DFT results

N3 Nb4 in Fmmm, orthorhombic
functional: DFT-HSE06
computed band-gap energy: 0.00 eV
experimental value: N3 Nb4 (tetragonal, I4/mmm): band gap = 0 eV (a metal, no gap)

Ga1 Ni1 Rh2 Sc4 in R$\bar{3}$m, rhombohedral, (10$\bar{1}$0) facet, 6.5 Å film
functional: optB88-vdW
computed band-gap energy: 0.00 eV

Au3In5Sn in Imm2, (100) surface, 9.2 Å film
functional: DFT-PBEsol
computed band-gap energy: 0.00 eV

Cu5 Ni1 in P$\bar{3}$m1, trigonal, (11$\bar{2}$0) facet, 6.3 Å film
functional: r2SCAN+rVV10
computed band-gap energy: 0.00 eV

wurtzite CdTe in P63mc
functional: r2SCAN+rVV10
computed band-gap energy: 1.16 eV
experimental value: CdTe (P63mc): band gap = 1.47 eV (film, UV-Vis absorption)

B1 Ni3 in Cmcm, orthorhombic, (100) facet, 6.8 Å film
functional: HSEsol
computed band-gap energy: 0.00 eV
experimental value: bulk B1 Ni3 (Pnma): band gap = 0 eV (a metal, no gap)

VCo3Ni3 in P63/m, (0001) surface, 10.0 Å film
functional: r2SCAN+rVV10
remark: doubtful
computed band-gap energy: 0.00 eV

Ag2 Al1 F5 in Immm, orthorhombic, (010) facet, 14.0 Å film
functional: AM05
computed band-gap energy: 1.36 eV

Al2 Ga1 In2 Sb5 in I$\bar{4}$m2, tetragonal, (100) facet, 4.5 Å film
functional: PBEsol+D3
computed band-gap energy: 0.98 eV

Ca1 Sc4 Zn5 in P4/mmm, tetragonal, (101) facet, 9.9 Å film
functional: HISS
computed band-gap energy: 0.00 eV

Au5 Pd4, (100)-oriented film, about 8 Å thick ({110} on the underlying cubic axes)
functional: DFT-HSE06
computed band-gap energy: 0.00 eV

SrCa2Zn2Si2 in R-3m, (11-20) surface, 8.3 Å film
functional: HSE12s
computed band-gap energy: 0.00 eV

Sc3PdO in I4/mcm
functional: HISS
computed band-gap energy: 0.00 eV

Ag5Te2Se in C2/c, (110) surface, 8.7 Å film
functional: DFT-r2SCAN
remark: doubtful: the gap is so narrow that the bands may be crossed or inverted
computed band-gap energy: 0.08 eV

Ge1 Hf1 N2 O1 in Cc, monoclinic, (010) facet, 12.3 Å film
functional: HSE03
computed band-gap energy: 2.71 eV

LaIrSn in P-62m, (10-10) surface, 6.4 Å film
functional: DFT-HSE06
computed band-gap energy: 0.00 eV